{"formula": "hexagonal ZnYGe", "sg": "P6₃/mmc", "xc": "r2SCAN", "resistivity ρ at 300 K [μΩ cm]": 31.0}
{"formula": "hexagonal plutonium disilicide", "sg": "P6/mmm", "xc": "PBEsol", "resistivity ρ at 300 K [μΩ cm]": 49.0}
{"formula": "hexagonal InNiY", "sg": "P6̄2m", "xc": "r2SCAN", "resistivity ρ at 300 K [μΩ cm]": 47.0}
{"formula": "Ta5As4", "sg": "I4/m", "xc": "r2SCAN", "resistivity ρ at 300 K [μΩ cm]": 48.0}
{"formula": "Pd7Se2", "sg": "P21/c", "xc": "PBEsol", "resistivity ρ at 300 K [μΩ cm]": 84.0}
{"formula": "MgPdSn", "sg": "F-43m", "xc": "PBEsol with spin–orbit coupling", "resistivity ρ at 300 K [μΩ cm]": 6.6}
{"formula": "Au2HfIn", "sg": "Fm-3m", "xc": "r2SCAN", "resistivity ρ at 300 K [μΩ cm]": 19.0}
{"formula": "tetragonal HfScN₂", "sg": "P4/mmm", "xc": "PBEsol with spin–orbit coupling", "resistivity ρ at 300 K [μΩ cm]": 9.3}
{"formula": "hexagonal SnRhSm", "sg": "P6̄2m", "xc": "r2SCAN", "resistivity ρ at 300 K [μΩ cm]": 75.0}
{"formula": "rhombohedral Ru₃NiY₂", "sg": "R3̄m", "xc": "r2SCAN", "resistivity ρ at 300 K [μΩ cm]": 37.0}
{"formula": "SrNi2P2", "sg": "I4/mmm", "xc": "r2SCAN", "resistivity ρ at 300 K [μΩ cm]": 30.0}
{"formula": "tetragonal Ir₂CaGe₂", "sg": "I4/mmm", "xc": "r2SCAN", "resistivity ρ at 300 K [μΩ cm]": 15.0}
{"formula": "tetragonal Zn₃YSi", "sg": "I4mm", "xc": "r2SCAN", "resistivity ρ at 300 K [μΩ cm]": 14.0}
{"formula": "orthorhombic InCo₂Y", "sg": "Pmma", "xc": "PBEsol", "resistivity ρ at 300 K [μΩ cm]": 150.0}
{"formula": "tetragonal Ti₂Si", "sg": "I4/mcm", "xc": "r2SCAN", "resistivity ρ at 300 K [μΩ cm]": 26.0}
{"formula": "hexagonal TlMg₂", "sg": "P6̄2m", "xc": "PBEsol with spin–orbit coupling", "resistivity ρ at 300 K [μΩ cm]": 22.0}
{"formula": "trigonal Bi₂AuPd", "sg": "P3̄m1", "xc": "PBEsol with spin–orbit coupling", "resistivity ρ at 300 K [μΩ cm]": 20.0}
{"formula": "Hf2AsP", "sg": "P63/mmc", "xc": "r2SCAN", "resistivity ρ at 300 K [μΩ cm]": 25.0}
{"formula": "tetragonal PdUAs₂", "sg": "P4/nmm", "xc": "PBEsol", "resistivity ρ at 300 K [μΩ cm]": 37.0}
{"formula": "tetragonal Al₇Cu₂Fe", "sg": "P4/mnc", "xc": "PBEsol", "resistivity ρ at 300 K [μΩ cm]": 35.0}
{"formula": "orthorhombic In₂PtCa", "sg": "Cmcm", "xc": "PBEsol with spin–orbit coupling", "resistivity ρ at 300 K [μΩ cm]": 16.0, "observed": "resistivity = 20 μΩ cm (295 K)"}
{"formula": "Mo3B2", "sg": "P4/mbm", "xc": "r2SCAN", "resistivity ρ at 300 K [μΩ cm]": 21.0}
{"formula": "L10 PtZn", "sg": "P4/mmm", "xc": "PBEsol with spin–orbit coupling", "resistivity ρ at 300 K [μΩ cm]": 3.5}
{"formula": "brezinaite (Cr₃S₄)", "sg": "C2/m", "xc": "PBEsol", "resistivity ρ at 300 K [μΩ cm]": 190.0}
{"formula": "cubic WTa", "sg": "Fd3̄m", "xc": "PBEsol with spin–orbit coupling", "resistivity ρ at 300 K [μΩ cm]": 6.7}
{"formula": "tetragonal Ni₂TbSi₂", "sg": "I4/mmm", "xc": "r2SCAN", "resistivity ρ at 300 K [μΩ cm]": 17.0}
{"formula": "tetragonal Al₄Sr", "sg": "I4/mmm", "xc": "r2SCAN", "resistivity ρ at 300 K [μΩ cm]": 22.0}
{"formula": "Cu3Au-type Ir₃Sc", "xc": "r2SCAN", "resistivity ρ at 300 K [μΩ cm]": 21.0}
{"formula": "tetragonal Al₅IrY", "sg": "P4/mmm", "xc": "PBEsol with spin–orbit coupling", "resistivity ρ at 300 K [μΩ cm]": 13.0}
{"formula": "Sc4ZrN5", "sg": "Immm", "xc": "r2SCAN", "resistivity ρ at 300 K [μΩ cm]": 16.0}
{"formula": "hexagonal InAuNd", "sg": "P6̄2m", "xc": "r2SCAN", "resistivity ρ at 300 K [μΩ cm]": 45.0}
{"formula": "orthorhombic IrCo₃", "sg": "Pmm2", "xc": "PBEsol", "resistivity ρ at 300 K [μΩ cm]": 17.0}